First-principles data

| formula | space group | system | functional | remark | computed Eg [eV] | measured |
|---|---|---|---|---|---|---|
| PbSiP₂ | P3m1, no. 156 | - | DFT (PBE) | - | 0.28 | - |
| Ni3Fe | R-3m | -3.6% uniaxial strain along [0001] | DFT (r2SCAN) | - | 0.00 | - |
| R-Nb2O5 | C2/m | +2% biaxial strain in the (001) plane | DFT (PBE) | doubtful: the pseudopotential, basis or grid may have caused an error | 2.27 | unstrained Nb2O5 (amorphous): band gap 3.4 eV |
| RuCoIrPtSi₈ | Pmm2, no. 25 | biaxially strained by +2.4% in the (001) plane, cell otherwise fixed | DFT (PBEsol) | - | 0.00 | - |
| Sr3Zr2HfO9 | P4/mmm | - | HSE06@PBE | - | 5.28 | - |
| GaN | P6₃/mmc, no. 194 | - | DFT (LDA) | - | 1.32 | GaN (wurtzite, P63mc): band gap 3.4 eV (optical) |
| Cd2AsBr | - | sheet | hybrid DFT (HSE06) | - | 0.63 | - |
| AlB₃N₃P | P3m1, no. 156 | - | r²SCAN+rVV10 | - | 0.89 | - |
| KBe₂BO₃F₂ | R32, no. 155 | pressure: 5 GPa | HSE06@PBE | - | 9.37 | - |
| GeSi₆ | R3m, no. 160 | biaxially strained by +2% in the (0001) plane, cell otherwise fixed | DFT (LDA) | - | 0.38 | - |
| Co₄GeSi₃ | R3, no. 146 | +1.5% uniaxial deformation along [0001] | hybrid DFT (HSE06) | - | 0.00 | - |
| NaSnClBr2 | P4/mmm | - | HSE06@PBE | - | 0.92 | - |
| AuAg₃ | Pmmn, no. 59 | -1.2% uniaxial deformation along [010] | DFT (PBEsol) | - | 0.00 | - |
| Y2WO6 | Aea2 | on the lattice of Bi2WO6 | PBE0@PBE | - | 5.03 | - |
| HfSi₃O₈ | C222, no. 21 | - | hybrid DFT (HSE06) | - | 6.54 | - |
| GeHf3O8 | R3m | - | AM05 | - | 5.11 | - |